First-principles data

Q: What does DFT (PBEsol) give for BST50 (#6) ((100) biaxial strain, ε = +1.6%) (remark: doubtful)?
A: The distance from strontium to the closest atom in its first coordination shell is 2.678 angstrom and the maximum distance from Sr to its first-shell neighbors is 2.875 angstrom.

Task: estimate the SevenNet-l3i5 (machine-learned potential) result for the lead tin hafnium oxide Pb2SnHfO6 (#160).
Answer: incompressibility 119 GPa

Q: What does PBE+D3(BJ) give for hcp Zn (P63/mmc)?
A: The V/N is 14.3 Å^3/atom.
Experimentally, Zn (P63/mmc) has a volume of 15.21 Å³/atom (diffraction).

Q: What does rev-vdW-DF2 give for SnSi2O6 (#5) (in the GeSi2O6 lattice)?
A: The electron band mass is 0.51 m_e.

Q: What does PET-OMat-S (machine-learned potential) give for Mn2PtNi5 intermetallic (#47)?
A: The Hill-averaged shear modulus GH is 92.06 GPa, the aggregate Young's modulus Y (VRH) is 234.9 GPa, the ν_VRH is 0.276, the polycrystalline longitudinal sound velocity is 5.343 km/s, the transverse wave speed cT in a polycrystalline solid is 2.974 km/s and the elastic-constant Debye temperature TD is 431.4 K.

Q: What does r2SCAN meta-GGA give for Ba2Fe4S3Se3 (#38) (+3% shear, axes [010] and [001]) (remark: doubtful)?
A: The DOS near EF (about ±0.4 eV) is 0.536 states/eV per atom.

Q: What does MACE-MPA-0 (machine-learned potential) give for A15 Ta3Ge (Pm-3n)?
A: The ΔHf is -0.20 eV atom⁻¹.

Q: What does mBJ give for the thallium tin fluoride Tl2SnF6 (#164)?
A: The calculated smallest valence-to-conduction band gap at the same k-point is 5.197 eV.